DFT results

PBE predicts that Ag3As [Pm-3m] has an incompressibility of 87 GPa.

SCAN gives LuDyFe4 [F-43m] (biaxially strained by +2.4% in the (001) plane) a net magnetic moment μ of 0.46 μ_B/atom.

PBEsol predicts that InScN2 [P3m1] (on the lattice of InAlN2) has a single-crystal elastic constant C33 of 286.9 GPa and a single-crystal elastic constant C44 of 17.86 GPa.

PBE gives elemental silver a single-crystal elastic constant C44 of 41.45 GPa, a ν_VRH of 0.365, a longitudinal sound velocity v_l (polycrystalline) of 3.577 km s⁻¹, a transverse wave speed c_T in a polycrystalline solid of 1.649 km s⁻¹ and an elastic Debye temperature θ_D of 211.9 K. Experiment gives Ag (Fm-3m) a C44 of 46.1 GPa (fcc, 298 K), a Poisson's ratio of 0.38 (298 K), a longitudinal speed of sound of 3.6 km/s (isotropic), a transverse speed of sound of 1.66 km/s (polycrystal) and a Debye temperature of 220 K (approximate, rounded value).

optB86b-vdW gives CoPdNi2Ge4 [Pm] (-1.5% uniaxial strain along [100]) a DOS within ~0.2 eV of E_F of 0.320 states/eV per atom.

PET-OMat-S (machine-learned potential) gives orthorhombic magnesium silicon nitride [Pna21] (biaxially strained by +1.2% in the (010) plane) an E_strained − E_unstrained of 2.808 meV atom⁻¹ and a ⟨σ_∥⟩ (tension positive) of 3.469 GPa.

PBE gives Fe2Pd [I4/mmm] a net magnetic moment μ of 1.90 μ_B/atom.

PET-OMat-S (machine-learned potential) predicts that B4SbAs2P [P-42m] has a Hill-averaged shear modulus G_H of 108.4 GPa, a Young's modulus (Voigt–Reuss–Hill average) of 251.0 GPa, a single-crystal elastic constant C11 of 239.2 GPa, a single-crystal elastic constant C12 of 64.09 GPa, a single-crystal elastic constant C13 of 63.39 GPa and a single-crystal elastic constant C33 of 239.6 GPa.